Computed values

## rhombohedral Al7As4Sb3 (R3m)
PBEsol results
formation energy: -0.3 eV/atom

## tetragonal Y4FeRuNi2 (I4/mmm)
rSCAN results
remark: doubtful: it includes the strain energy of another functional's geometry
formation energy: -0.2 eV/atom

## HfSn3Zr4O2 (Fmmm)
MACE-MPA-0 (machine-learned potential) results
formation energy: -1.0 eV/atom

## rhombohedral LuCoH6 (R-3m)
GAM results
formation energy: 0.0 eV/atom

## Zn3SiGe2P6 (C2)
PBEsol results
formation energy: -0.2 eV/atom

## tetragonal Fr2CuCl5 (P4/mmm)
r2SCAN results
formation energy: -1.4 eV/atom

## tetragonal TaVPd2Si4 (P4/mmm)
LDA results
formation energy: -0.4 eV/atom

## Mg2Sn2P3Sb (C2)
HSE06 results
formation energy: -0.3 eV/atom

## rhombohedral WAu5 (R32)
r2SCAN results
formation energy: 0.4 eV/atom

## monoclinic Ba3RaPd2O6 (C2)
GAM results
formation energy: -1.6 eV/atom

## orthorhombic HfZr2N (Immm)
LAK results
remark: doubtful: it includes the strain energy of another functional's geometry
formation energy: -1.0 eV/atom

## monoclinic GaAlBNAs2 (Cm)
PET-MAD-S 1.6 (machine-learned potential) results
formation energy: -0.2 eV/atom

## hexagonal ScS (scandium monosulfide) (P63/mmc)
HSE06 results
remark: doubtful: it includes the strain energy of another functional's geometry
formation energy: -2.0 eV/atom
measured: ScS (Fm-3m): formation enthalpy -413 kJ/mol (powder, 298 K, mass-loss Knudsen effusion)

## orthorhombic CsCaI3 (cesium calcium iodide) (Cmcm)
r2SCAN results
formation energy: -2.0 eV/atom

## tetragonal HgCu4 (I4/m)
PET-OMAD-S (machine-learned potential) results
formation energy: 0.1 eV/atom

## cubic CuGa5O8 (F-43m)
r2SCAN results
formation energy: -1.8 eV/atom

## Mg3HfTi2Ir3Al3 (Imm2)
r2SCAN results
formation energy: -0.7 eV/atom

## monoclinic In3GaAsPSb2 (Cm)
SG4 results
formation energy: -0.1 eV/atom

## orthorhombic Ti5Ge (Cmmm)
r2SCAN results
formation energy: -0.3 eV/atom

## YZrSnC (P-6m2)
r2SCAN+SOC results
formation energy: -0.8 eV/atom

## tetragonal La4SnSe2S (I4/mmm)
HSE06 results
formation energy: -1.9 eV/atom

## cubic ZnGa7 (Fm-3m)
r2SCAN results
formation energy: 0.1 eV/atom

## tetragonal TaNb2Bi3 (I41md)
mBEEF results
formation energy: 0.3 eV/atom

## triclinic CsTlCu2BrCl3 (P1)
r2SCAN results
formation energy: -1.1 eV/atom